When ordered CoGa₀.₇₅Al₀.₂₅ (R3̄m, rhombohedral) (at 4.5 GPa) is calculated with HSEsol, the cell volume per atom is 11 Å3/atom. We ran HSE06+D3(BJ) on C₂N₂Se (Cmce, orthorhombic) and found that its cell volume per atom is 20 Å3/atom. In experiments on C2N2Se (Pbca), the volume is 20.38 Å³/atom (diffraction). When CuIn4 (Im-3m) is calculated with LDA, the cell volume per atom is 23 Å3/atom. When WNi4Pd2Zn (P-4m2) is calculated with MACE-MPA-0 (machine-learned potential), the cell volume per atom is 13 Å3/atom.